Computed values

hexagonal YMnO₃ (P6₃cm, no. 185) by hybrid DFT (HSE06) => calculated Eg^dir 2.64 eV [measured: optical gap 1.35 eV (powder, absorption edge)]
orthorhombic CsHoZnTe₃ (Cmcm, no. 63) by PBE0 (remark: 4f levels left out) => calculated Eg^dir 2.80 eV [measured: band gap 2.12 eV (approximate value)]
calomel (HgCl), after r2SCAN+rVV10 structural relaxation by G0W0@PBE => calculated Eg^dir 4.27 eV
pyrite-type PtSb₂ by hybrid DFT (HSE06) => calculated Eg^dir 0.31 eV [measured: smallest direct gap 0.4 eV]